Calculated properties

Al3NO3 in R-3m by r2SCAN+rVV10 -> calculated band gap 4.97 eV
CuZrSi2 in P4/nmm, constrained to the ZrCuGe2 lattice by r2SCAN+rVV10 -> calculated band gap 0.00 eV
In2Ga2S2TeSe in Pm by DD-RSH-CAM -> calculated band gap 1.72 eV
Au2HgGeS2Te2 in Fmm2 by PBEsol -> calculated band gap 0.00 eV
CdPb3SSe3 in Imm2, +0.5% isotropic strain within the (001) plane by HSE12 -> calculated band gap 1.55 eV
PbSr3O4 in Amm2 by r2SCAN+rVV10 -> calculated band gap 2.21 eV
ordered Cs0.2Rb0.8I in Immm by HSE06 -> calculated band gap 4.79 eV
PtV in P4/mmm, (100) plane strained biaxially by +4.5%, remaining dimensions unchanged by HSE06 -> calculated band gap 0.00 eV
SnMg4C2Sb in P-6m2 by HSE12s -> calculated band gap 0.00 eV
γ-MoC in P-6m2, +2% biaxial strain in the (0001) plane, other dimensions held by HSE03 -> calculated band gap 0.00 eV [expt.: unstrained MoC (phase not stated): band gap 0 eV (a metal, no gap)]
Sn3CdSe4 in P4/mmm by WC -> calculated band gap 0.00 eV
CsMgCl3 in Pm-3m, on the lattice of CsCdCl3 by B3PW91 -> calculated band gap 5.16 eV [expt.: unstrained CsMgCl3 (P63/mmc): band gap 8.5 eV]
ordered Ir3Si0.5Ge0.5 in I-42m, uniaxial ε_[001] = +2.25%, ε⊥ = 0 by HSE06 -> calculated band gap 0.00 eV
SnCuLu in P63mc by HSE06 -> calculated band gap 0.00 eV
ordered In0.5Al0.5BN2 in Pmm2 by GW (G0W0 from r2SCAN) -> calculated band gap 3.58 eV
AlLuIn2Se2S4 in P1 by DD-PBE0 -> calculated band gap 1.89 eV